Computed values

| formula | space group | theory | result | observed |
|---|---|---|---|---|
| monoclinic AuTeI | P21/c | r2SCAN | unit-cell edge length a 7.655 Å; b-axis lattice constant 7.823 Å; c 7.340 Å; β angle 105.94 deg | a = 7.313, b = 7.624, c = 7.255 Å (crystal structure determination, on the paper's own axes) |
| tetragonal K2ZnSn2Se6 | P4/ncc | PBEsol | unit-cell edge length a 8.157 Å; c 19.461 Å | a = 8.151, c = 19.57 Å (293 K, diffraction) |
| Zr2Ag | I4/mmm | PBE0 | unit-cell edge length a 3.268 Å; c 12.029 Å | a = 3.253 Å (C11b) |
| chalcopyrite CuInTe2 | - | rev-vdW-DF2 | unit-cell edge length a 6.252 Å; c 12.551 Å | a = 6.179, c = 12.36 Å (tetragonal) |